Calculated properties

Calculations on iodargyrite (silver iodide) with BEEF-vdW yield a volume of 38.4 Å³/atom. In the lab, it shows a volume of 34.03 Å³/atom (diffraction).
With optB86b-vdW, we obtain for defect stannite HgIn$_{2}$Te$_{4}$ an isotropic shear modulus of 13.7 GPa, an isotropic Young's modulus of 35.4 GPa, an isotropic Poisson's ratio of 0.290, an elastic constant C11 of 40.2 GPa, an elastic constant C12 of 26.5 GPa and an elastic constant C13 of 21.0 GPa. When HgIn2Te4 (I-42m) is measured, the C11 is 43.1 GPa (defect stannite, single crystal, 77 K or room temperature, ultrasonic pulse superposition), the C12 is 25.4 GPa (defect stannite, single crystal, 77 K, ultrasonic) and the C13 is 21.8 GPa (defect stannite, single crystal, 77 K, ultrasonic).